formula  symmetry  case  lab value  method  remark  result
Hf₂VC₃  C2/m  -  -  DFT (PBE)  -  volume per atom 11 Å^3/atom
HfZrO4  I-4m2  -  -  DFT (LDA)  -  average nearest-neighbour interatomic distance 2.044 Å; lattice parameter a 3.960 Å; c-axis length 10.50 Å; mean distance d_avg of the 6 nearest atoms from the Zr site 2.079 Å
AuTlSe₂  I-4m2  -1% (001) biaxial strain  -  optB88-vdW  -  volume per atom 27 Å^3/atom
TiFe2  C2/m  -  -  DFT (PBEsol)  not the ground state  mass density 7.360 g/cm³; average nearest-neighbour interatomic distance 2.471 Å; lattice parameter a 9.001 Å; cell length b 2.946 Å; c-axis length 2.860 Å; cell angle beta (conventional cell) 108.3 degrees
ordered PbTe₀.₅S₀.₅  Ima2  -  -  TPSS  doubtful  mean density of states in a window of roughly ±0.2 eV centred on E_F 0.135 states/eV per atom
CrSi2  Fm-3m  -  -  PET-OMat-S (machine-learned potential)  -  total-energy difference E − E_P6422 502.4 meV per atom
half-Heusler LuNiSb  -  -  volume 20.04 Å³/atom (diffraction)  DFT (PBEsol)  -  volume per atom 20 Å^3/atom
BNO4  I-4  -  -  SevenNet-0+D3(BJ) (machine-learned potential)  -  volume per atom 9 Å^3/atom
ZrNBr  -  2D slab, biaxially strained in plane by +2%  -  hybrid DFT (HSE06)  -  CBM depth below vacuum 4.3 eV
TiWAl₆  C2/m  +3% [010] uniaxial strain  -  DFT (PBEsol)  -  volume per atom 15 Å^3/atom
GeSn₂N₄  Pm  -  -  DFT (PBEsol)  -  average electron effective mass 0.14 mₑ
rock salt ZrN  -  -  volume 11.99 Å³/atom (diffraction)  DFT (PBEsol)  -  volume per atom 12 Å^3/atom